First-principles data

Li2NaO9Ta3 in P-3m1 | PBEsol | volume per atom: 12 Å³ per atom
Ta2VSiC4 in P3m1 | PBEsol | minimum optical phonon frequency ω_min at the Γ point (imaginary modes negative): 68.33 cm⁻¹
Mo2Ta2V in R-3m | PBEsol | single-crystal elastic constant C33: 299.8 GPa | single-crystal elastic constant C44: 93.11 GPa | Poisson's ratio from the Hill-averaged bulk and shear moduli: 0.355 | vL (polycrystal): 5.077 km s⁻¹ | polycrystalline transverse sound velocity: 2.407 km s⁻¹ | θD from the mean sound velocity: 322.0 K
ErMnCo4 in F-43m | HSE06 | mean density of states in a window of roughly ±0.2 eV centred on EF: 0.328 states/eV per atom | near-EF spin polarization: 4.02 % | highest spin magnetic moment among all atomic sites: 4.192 μB
AgCu2Ni in P2/m | r2SCAN | E_f: 0.2 eV/atom
scheelite-type scandium orthovanadate, (001) in-plane biaxial strain of +0.75% | HSE06 | theoretical bandgap: 4.0 eV [measured: unstrained ScVO4 (I41/amd): optical gap = 3.49 eV (77 K, lowest band of the luminescence excitation spectrum)]
AlCuIrPt in F-43m | MACE-MPA-0 (machine-learned potential) | vL (polycrystal): 4.535 km s⁻¹ | polycrystalline transverse sound velocity: 1.974 km s⁻¹ | θD from the mean sound velocity: 277.7 K
AlAsIn2P2 in Cm | PET-OMat-S (machine-learned potential) | minimum optical phonon frequency ω_min at the Γ point (imaginary modes negative): 60.67 cm⁻¹ | average lattice thermal conductivity at 300 K: 18.00 W m-1 K-1 | average κL at 300 K (isotopically pure): 18.04 W m-1 K-1
GaInLi2Te4 in I-42m | MACE-MPA-0 (machine-learned potential) (remark: without LO-TO splitting) | highest optical phonon frequency at Γ: 337 cm⁻¹
HfHgInZr in I4/mmm, pressurized to 15 GPa | r2SCAN+SOC | mean density of states in a window of roughly ±0.2 eV centred on EF: 0.632 states/eV per atom
Al3BP4 in P-4m2 | GFN1-xTB (tight binding) | volume per atom: 19 Å³ per atom
LuN2OTa in Ima2 | optB86b-vdW | hole effective mass mh* harmonically averaged over directions: 1.433 m0